DFT results

* Sc<sub>2</sub>PtZn (Fm-3m): PET-OMAD-S (machine-learned potential) mean atomic volume 17 Å^3/atom
* CsCl-type RuAl: PBE mean atomic volume 14 Å^3/atom; vs observed: volume = 13.39 Å³/atom (diffraction)
* PtCoAl<sub>4</sub> (I422): MACE-MPA-0 (machine-learned potential) mean atomic volume 15 Å^3/atom
* YLuO<sub>3</sub> (P3m1): revTPSS mean atomic volume 13 Å^3/atom
* ErFeSi (Pnma): PBE mean atomic volume 16 Å^3/atom
* RhCuAl<sub>4</sub> (P4/mmm), pressure: 2.5 GPa: r²SCAN mean atomic volume 16 Å^3/atom
* ordered SnCd<sub>0.5</sub>Zn<sub>0.5</sub>O<sub>2</sub> (Cm): PBE mean atomic volume 19 Å^3/atom
* VO2 (Pnma): PBEsol mean atomic volume 16 Å^3/atom; vs observed: VO2 (P21/c): volume = 9.79 Å³/atom (diffraction)
* Ti (P6/mmm): MS2 mean atomic volume 17 Å^3/atom; vs observed: Ti (P63/mmc): volume = 17.64 Å³/atom (diffraction)
* SnGe5 (C2/m), +0.5% biaxial strain in the (001) plane: GFN1-xTB (tight binding) mean atomic volume 26 Å^3/atom
* HfCo<sub>6</sub>Ge<sub>6</sub> (P6/mmm): PET-OMat-S (machine-learned potential) mean atomic volume 13 Å^3/atom
* SnSi5C6 (C2), +1.6% biaxial strain in the (100) plane: GFN1-xTB (tight binding) mean atomic volume 12 Å^3/atom
* ZnSn<sub>5</sub>O<sub>6</sub> (Cm), pressure: 10 GPa: PBE+D3(BJ) mean atomic volume 14 Å^3/atom
* rhombohedral V<sub>2</sub>O<sub>3</sub>: MACE-MPA-0 (machine-learned potential) (remark: not the ground state) mean atomic volume 11 Å^3/atom; vs observed: volume = 9.91 Å³/atom (diffraction)
* Li2AgNbO4 (P-6m2): PBEsol mean atomic volume 13 Å^3/atom
* ordered Hf<sub>0.5</sub>Zr<sub>0.5</sub>O<sub>2</sub> (P-4m2), pressure: 6 GPa: vdW-DF mean atomic volume 11 Å^3/atom
* RbCuAl<sub>2</sub>O<sub>4</sub> (P-6m2), pressure: 9 GPa: PBEsol mean atomic volume 11 Å^3/atom
* hexagonal close-packed Mg, (11-20) plane strained biaxially by -2.4%: r²SCAN mean atomic volume 22 Å^3/atom; vs observed: unstrained Mg (P63/mmc): volume = 23.79 Å³/atom (diffraction)
* In<sub>6</sub>AsSb<sub>5</sub> (P3m1), (0001) plane strained biaxially by +3%: PET-OMat-S (machine-learned potential) mean atomic volume 37 Å^3/atom
* TiWC (P3m1), (10-10) plane strained biaxially by +1%: PBEsol mean atomic volume 12 Å^3/atom
* As (Im-3m): LDA mean atomic volume 18 Å^3/atom; vs observed: As (R-3m): volume = 21.52 Å³/atom (299 K, diffraction)
* ZrRuGe<sub>2</sub>Si<sub>2</sub> (C2): MACE-MPA-0 (machine-learned potential) mean atomic volume 16 Å^3/atom
* Pb<sub>2</sub>RuNbO<sub>6</sub> (P4/mmm): SevenNet-0 (machine-learned potential) mean atomic volume 13 Å^3/atom
* ordered Ba<sub>0.5</sub>Sr<sub>0.5</sub>ZrO<sub>3</sub> (Pmm2), -1% strain applied along the [100] axis: PBEsol mean atomic volume 14 Å^3/atom
* α-Si<sub>3</sub>N<sub>4</sub>, (10-10) plane strained biaxially by -1.6%: MACE-MPA-0 (machine-learned potential) mean atomic volume 10 Å^3/atom; vs observed: unstrained Si3N4 (P31c): volume = 10.49 Å³/atom (diffraction)
* Mn<sub>15</sub>Co (Pm-3m): PET-OMat-S (machine-learned potential) mean atomic volume 11 Å^3/atom
* CaNiH<sub>3</sub> (Pm-3m): SevenNet-l3i5 (machine-learned potential) mean atomic volume 9 Å^3/atom; vs observed: volume = 8.96 Å³/atom (diffraction)
* monoclinic Nb2W2As3P5 (Cm), +2% [010] uniaxial strain: r²SCAN mean atomic volume 16 Å^3/atom
* SrZrSe3 (P63/mmc), at 1 GPa: PET-OMat-S (machine-learned potential) mean atomic volume 27 Å^3/atom
* Ba2SrTi3O9 (Cmmm), -2.4% uniaxial strain along [100]: r²SCAN mean atomic volume 12 Å^3/atom
* ScTaO4 (P21/c): SevenNet-l3i5 (machine-learned potential) mean atomic volume 12 Å^3/atom
* AuSn<sub>4</sub> (Ccce): vdW-DF-C09 mean atomic volume 26 Å^3/atom; vs observed: AuSn4 (Aea2): volume = 24.84 Å³/atom (diffraction)